First-principles data

Task: estimate the DFT-r2SCAN result for tetragonal As2 Pd1 Pt1 Tm2 (P-4m2).
Answer: cell volume per atom 21.2 Å³/atom

Q: What does SevenNet-l3i5 (machine-learned potential) give for cubic Pu1 Rh3 (Pm-3m)?
A: The cell volume per atom is 16.0 Å³/atom.
Experimentally, it has a volume of 16.11 Å³/atom (diffraction).

Q: What does DFT-r2SCAN give for CoSb2-type iridium pernitride (+1% uniaxial strain along [010])?
A: The cell volume per atom is 9.3 Å³/atom.

Task: estimate the DFT-r2SCAN result for trigonal Ge2 Ni7 Si2 (P3m1) (at 3 GPa).
Answer: cell volume per atom 11.5 Å³/atom

Q: What does PET-MAD-S 1.6 (machine-learned potential) give for cubic Ba6 Mg1 O2 Pb1 (Fm-3m) (+1% biaxial strain in the (001) plane)?
A: The cell volume per atom is 34.0 Å³/atom.

Q: What does HSE06+D3 give for rhombohedral As1 Br1 C1 (R3m)?
A: The cell volume per atom is 33.8 Å³/atom.

Q: What does MACE-MPA-0 (machine-learned potential) give for tetragonal Co1 N1 Rh1 Sr2 (P4/mmm)?
A: The cell volume per atom is 21.9 Å³/atom.

Q: What does DFT-PBEsol give for CuInHf2O6 (R3)?
A: The cell volume per atom is 12.3 Å³/atom.

Task: estimate the HSE06+D3(BJ) result for laitakarite (Bi4Se3) (R-3m) (+2% biaxial strain in the (10-10) plane).
Answer: cell volume per atom 29.3 Å³/atom
When unstrained Bi4Se3 (R-3m) is measured, the volume is 30.08 Å³/atom (diffraction).

Task: estimate the PET-MAD-S 1.6 (machine-learned potential) result for orthorhombic Zr$_2$Si (dizirconium silicide) (Pnma) (+2.4% biaxial strain in the (001) plane).
Answer: cell volume per atom 20.5 Å³/atom
When unstrained Zr2Si (I4/mcm) is measured, the volume is 19.39 Å³/atom (diffraction).

Q: What does rVV10 give for triclinic C$_2$H$_7$N$_3$Se$_2$ (P-1)?
A: The cell volume per atom is 10.7 Å³/atom.

Task: estimate the WC result for cubic Au1 Sn1 (Pm-3m).
Answer: cell volume per atom 21.3 Å³/atom
In experiments on Au1 Sn1 (P63/mmc), the volume is 22.35 Å³/atom (diffraction).

Q: What does DFT-HSE06 give for orthorhombic Al2 Co1 Cu2 Nb1 (Pmma) (+2% uniaxial strain along [010])?
A: The cell volume per atom is 13.1 Å³/atom.

Q: What does DFT-r2SCAN give for Y6CoBiSb (P-6)?
A: The cell volume per atom is 27.4 Å³/atom.

Q: What does DFT-HSE06 give for orthorhombic Ca1 Hg3 S1 Te3 (Amm2)?
A: The cell volume per atom is 35.1 Å³/atom.

Task: estimate the DFT-PBEsol result for rhombohedral MgCN$_2$ (magnesium cyanamide) (R-3m) (-0.5% biaxial strain in the (11-20) plane).
Answer: cell volume per atom 10.8 Å³/atom

Task: estimate the MACE-MPA-0 (machine-learned potential) result for corundum-type gallia (-2.4% biaxial strain in the (10-10) plane).
Answer: cell volume per atom 9.7 Å³/atom
In experiments on unstrained Ga2O3 (C2/m), the volume is 10.44 Å³/atom (273 K, diffraction).

Task: estimate the DFT-PBEsol result for orthorhombic Mo1 Nb1 O5 (Pmma).
Answer: cell volume per atom 12.3 Å³/atom

Q: What does DFT-PBEsol give for tetragonal Au1 In1 S2 (P4$_2$/m) (remark: doubtful: it relaxed to a cell whose proportions differ from the given one's by over 8%)?
A: The cell volume per atom is 28.8 Å³/atom.

Task: estimate the r²SCAN+D3(BJ) result for ZrTiSe4 (P2/m) (-3% uniaxial strain along [010]).
Answer: cell volume per atom 23.3 Å³/atom
When unstrained ZrTiSe4 (P2/m) is measured, the volume is 23.13 Å³/atom (diffraction).

Q: What does SevenNet-l3i5 (machine-learned potential) give for tetragonal Ce2 Cu1 Ru1 Si2 (P-4m2) (+1.5% biaxial strain in the (001) plane)?
A: The cell volume per atom is 19.5 Å³/atom.

Task: estimate the DFT (LDA) result for triclinic C$_{12}$H$_{12}$Br$_{12}$ (P-1).
Answer: cell volume per atom 15.6 Å³/atom

Task: estimate the PET-OMat-S (machine-learned potential) result for tetragonal Cr1 Pd6 Rh1 (P4/mmm) (remark: not the ground state).
Answer: cell volume per atom 14.8 Å³/atom

Task: estimate the DFT-PBEsol result for monoclinic Co6 Fe3 Ni2 Pd4 (Cm) (Cm order with 67% unlike pairs).
Answer: cell volume per atom 11.9 Å³/atom